SevenNet-0 (machine-learned potential) gives Co2FeB2 in P4/mbm an E_f of -0.3 eV/atom. HSE06+D3(BJ) predicts that C7H3F2N in P21/m, No. 11 (at p = 1 GPa) has a lowest zone-center optical phonon frequency (negative if imaginary) of 41.34 cm^-1. PET-OMat-S (machine-learned potential) predicts that ordered V6WSi0.5Ge0.5 in Fm-3, No. 202 has a compression modulus of 195 GPa. rVV10 predicts that C24H20Si in P-421c, No. 114 ((110) in-plane biaxial strain of +0.5%) (remark: doubtful: the cell isn't fully relaxed) has a mean atomic volume of 10 A^3/atom. In experiments on unstrained C24H20Si (P-421c), the volume is 10.29 Å³/atom (293 K, diffraction). DFT-LDA gives BaIrPtO6 in P312, No. 149 ((0001) in-plane biaxial strain of -0.5%) (remark: doubtful) a strain energy per atom of 0.551 meV atom⁻¹ and an average in-plane stress (tensile positive) of -1.252 GPa. PBEsol+SOC gives MnNi7 in Fm-3m, No. 225 a N(E) within ~0.2 eV of E_F of 1.234 states/eV per atom, a largest on-site spin moment of 3.163 Bohr magnetons and a largest single-atom μ_orb (magnitude) of 0.063 Bohr magnetons. r2SCAN meta-GGA predicts that Ir3Pt9Al4 in Amm2, No. 38 has an E_f of -0.6 eV/atom. SG4 predicts that Ag3BiSe4 in P-43m, No. 215 has a ν_VRH of 0.431, a longitudinal sound velocity v_l (polycrystalline) of 3.151 km s⁻¹, a transverse wave speed c_T in a polycrystalline solid of 1.099 km s⁻¹ and a Debye temperature from elastic constants of 123.5 K. r2SCAN meta-GGA gives K2PdHg2Cl8 in C2/m, No. 12 a calculated smallest valence-to-conduction band gap at the same k-point of 1.940 eV. HSE06 hybrid DFT predicts that ordered Cd0.6Mg0.4S0.2Te0.8 in Cm, No. 8 has a mean atomic volume of 32 A^3/atom. HSE06 hybrid DFT predicts that Cu5Co6Ga in Cmmm, No. 65 (remark: doubtful: it relaxed to a cell whose proportions differ from the given one's by over 8%) has a mean atomic volume of 12 A^3/atom. HISS gives Rh2CoPtAl4 in R-3m, No. 166 ((0001) in-plane biaxial strain of -1%) a N(E) within ~0.2 eV of E_F of 0.130 states/eV per atom, a spin polarisation near the Fermi level of 28.31 % and a largest on-site spin moment of 1.669 Bohr magnetons.